Pb5ZnSe6 in C2/m; evGW0@PBEsol; computed band gap 0.83 eV
PtNiAl2 in Pm-3m; revTPSS (remark: doubtful: it includes the strain energy of another functional's geometry); energy relative to the Fm-3m order 12.04 meV/atom
rocksalt molybdenum monocarbide; PBEsol; bulk modulus 359 GPa
ZnAl4As4S in R3m, -1.2% (0001) biaxial strain; PBEsol; hole mass (harmonic mean over directions) 0.298 m_e; energy relative to the unstrained cell 3.151 meV/atom; mean in-plane stress, positive in tension -1.927 GPa
Sn2Ge2SeTe3 in Pm, uniaxial [010] strain of +0.8%; r2SCAN+rVV10; lattice constant a 4.651 Å; lattice constant b 4.227 Å; lattice constant c 11.87 Å; density 6.007 g/cm³; mean distance to the nearest neighbour 2.727 Å; shortest distance from Ge to its first shell of neighbours 2.510 Å
TlSeO2F in P21/m; mBJ (remark: doubtful); electron effective mass 1.09 m_e
B4N2PSb in Cm; PBEsol; volume 11.3 Å³/atom
ZrNbSiGe in Pmmm, +0.5% biaxial strain in the (100) plane; PET-OMat-S (machine-learned potential); volume 17.8 Å³/atom
Ca3PdGa3Ge2 in P-62m, +1% (0001) biaxial strain; PBEsol; volume 20.0 Å³/atom
Cd3HgSe4 in R3m; LDA; elastic constant C44 10.93 GPa; Poisson's ratio (Hill average) 0.403; longitudinal speed of sound in a polycrystal 3.555 km/s; transverse speed of sound in a polycrystal 1.433 km/s; elastic Debye temperature 160.8 K
diiron silicide (Fe2Si) in P-62m; r2SCAN (remark: doubtful: two programs disagree under PBEsol); extinction coefficient at 589 nm 3.717; extinction coefficient at 193 nm 2.122
Cu4PbSiS4Se2 in Cm, -3.6% (001) biaxial strain; r2SCAN; longest distance from S to its first shell of neighbours 2.338 Å; strain normal to the (001) plane 3.279 %
KNaBeGeBr6 in R3, constrained to the KNaBeGeCl6 lattice; HSE06; computed smallest direct gap 4.658 eV; hole mass (harmonic mean over directions) 2.306 m_e
SrAgSb in P-6m2; PBEsol+D3(BJ); formation energy -0.75 eV/atom
LaBiAl2O6 in P-3m1; evGW0+BSE; reflectance at 589 nm 13.65 %; refractive index at 589 nm 2.172
Ti8Fe3Ag in P4/mmm; PET-OMat-S (machine-learned potential); lowest optical phonon at the zone centre (negative if imaginary) 48.20 cm⁻¹
SrGaTaSe5 in C2/c; vdW-DF-cx; formation energy -0.96 eV/atom
Ag2CaI4 in C2/m; r2SCAN (remark: doubtful); hole mass (harmonic mean over directions) 0.612 m_e
LuTeSe2O in P4/nmm; MACE-MPA-0 (machine-learned potential) (remark: without LO-TO splitting); highest zone-center phonon 420 cm-1
BaCa3Rh6Cu2 in R3m, uniaxial [0001] strain of -1.2%; PBEsol; volume 17.4 Å³/atom
Hg2Zn3Se3Te2 in Cm; Stillinger-Weber (force field); lowest optical phonon at the zone centre (negative if imaginary) 48.90 cm⁻¹
Sr2CoB2O6 in C2/m; PET-OMat-S (machine-learned potential); volume 11.8 Å³/atom
VWS3Se in P3m1, P = 4 GPa; rVV10; volume 17.7 Å³/atom
indium vanadate (InVO4) in Cmcm, +2% (001) biaxial strain; PET-MAD-S 1.6 (machine-learned potential); volume 13.9 Å³/atom [experiment: unstrained InVO4 (Cmcm): volume 13.53 Å³/atom (diffraction)]
Hg2Cd6S7Se in P3m1, -1% biaxial strain in the (11-20) plane; r2SCAN; volume 25.8 Å³/atom
Co7Al2 in P-3m1; PBEsol; density of states within about 0.2 eV of the Fermi level 1.326 states/eV per atom; spin polarisation near the Fermi level -73.75 %; largest spin moment on one atom 1.633 μB
PN2Cl5 in P1; HSE06+D3; lattice constant a 6.100 Å; lattice constant b 6.182 Å; lattice constant c 6.517 Å; density 1.698 g/cm³; mean distance to the nearest neighbour 1.812 Å; shortest distance from N to its first shell of neighbours 1.102 Å
Mg3Pd2Zn in Cmmm; r2SCAN; volume 16.1 Å³/atom
carbon tetrafluoride (CF4) in C2/c; HSE06+D3; volume 13.4 Å³/atom [experiment: volume 13.28 Å³/atom (diffraction)]
FeCoPt5 in R3m, +1.5% uniaxial strain along [0001]; PBEsol+DMFT; largest lasting moment of a d shell in the paramagnet 2.704 μB; largest instantaneous moment of a d shell 2.902 μB
C2H6N10O2 in P-1; DD-RSH-CAM; computed band gap 6.27 eV
KCdCl2Br in P4/mmm; PET-OMAD-S+D3(BJ) (machine-learned potential); bulk modulus 35 GPa